DFT results

| formula | space group | method | remark | G (polycrystalline average) [GPa] | isotropic modulus of elasticity E [GPa] | isotropic Poisson's ratio | c11 [GPa] | c12 [GPa] | c13 [GPa] | expt. |
|---|---|---|---|---|---|---|---|---|---|---|
| scheelite-type calcium molybdenum oxide | - | rVV10 | - | 39.3 | 102 | 0.298 | 147 | 64.3 | 52.7 | shear modulus = 40 GPa, Young's modulus = 103 GPa, Poisson's ratio = 0.286 (tetragonal, single crystal, 298 K, Hill average of single-crystal constants, adiabatic, ultrasonic pulse), C11 = 144.7 GPa (tetragonal, single crystal, 298 K), C12 = 66.4 GPa (single crystal), C13 = 44.8 GPa (single crystal, 293 K) |
| K2Hg(CN)4 | Fd-3m | HSE06 | - | 3.56 | 9.93 | 0.396 | 22.1 | 12.8 | 12.8 | - |
| hexagonal close-packed elemental magnesium | - | SCAN | - | 21.9 | 55.5 | 0.265 | 72.9 | 29.0 | 22.0 | shear modulus = 16.5 GPa (cast), Young's modulus = 44 GPa (hcp, 293 K), Poisson's ratio = 0.28 (polycrystal, 293 K), C11 = 59.28 GPa (hcp, single crystal, 298 K, adiabatic), C12 = 25.94 GPa (hcp), C13 = 21.7 GPa (single crystal, 298 K, adiabatic, ultrasonic pulse) |
| beryllium telluride | F4̄3m, No. 216 | LAK | - | 43.9 | 105 | 0.192 | 101 | 34.6 | 34.6 | BeTe (F-43m): C11 = 89 GPa (film, Raman frequencies of folded acoustic phonons) |
| chromite (FeCr₂O₄) | - | PBE+D3 | D3 may have made this false | 58.5 | 159 | 0.357 | 244 | 157 | 157 | shear modulus = 104.9 GPa (chromite, spinel, single crystal, 298 K), C11 = 322.5 GPa (chromite, single crystal, 298 K), C12 = 143.7 GPa (chromite, single crystal, 298 K) |
| RhSb3 | Im-3 | PBEsol | - | 56.4 | 143 | 0.264 | 194 | 53.9 | 53.9 | - |
| titanium tin carbide MAX phase | P6₃/mmc, No. 194 | rVV10 | - | 89.8 | 220 | 0.224 | 252 | 79.6 | 69.0 | shear modulus = 83.9 GPa, Young's modulus = 207.4 GPa, Poisson's ratio = 0.24 |
| jacobsite (manganous ferrite) | - | PBE+U | - | 58.1 | 154 | 0.329 | 202 | 125 | 125 | - |